Calculations on Xe in Im3̄m, #229 with DFT (LDA) yield a volume of 51.1 Å³ per atom.
Calculations on HfZr₂CrC₄ in P1̄, #2 (P-1 order) with DFT-r2SCAN yield a volume of 12.0 Å³ per atom.
With DFT-PBEsol, we obtain for CaLa₂HfO₆ in P6̄m2, #187 a volume of 15.8 Å³ per atom.
Calculations on TiSn in I4/mmm, #139 with DFT-r2SCAN yield a volume of 21.6 Å³ per atom.
With DFT (LDA), we obtain for C₃I₃As₃ in R3̄c, #167 (at 3 GPa) a volume of 24.1 Å³ per atom.
With DFT-PBEsol, we obtain for VMo₂NbO₈ in P2/m, #10 (+0.5% biaxial strain in the (100) plane) a volume of 10.8 Å³ per atom.
In the lab, TiNi3 (P63/mmc) shows a volume of 11.67 Å³/atom (diffraction). With DFT-r2SCAN, we obtain for TiNi3 in I4/mmm a volume of 11.5 Å³ per atom.
Calculations on LiScZr2O6 in R3 with SevenNet-0+D3(BJ) (machine-learned potential) yield a volume of 12.0 Å³ per atom.
Calculations on In₆TeSe₂S₃ in P3m1, #156 (-2% uniaxial strain along [11-20]) with HSE06+D3 yield a volume of 29.2 Å³ per atom.
With rMS-RPBEl, we obtain for Sc₃SnN₂ in P6₃/mmc, #194 a volume of 15.3 Å³ per atom.
With DFT-r2SCAN, we obtain for Ba₅Ga₅Cd in P6̄m2, #187 a volume of 31.8 Å³ per atom.
Calculations on PtPd2Al in P4/mmm with DFT (LDA) yield a volume of 14.0 Å³ per atom.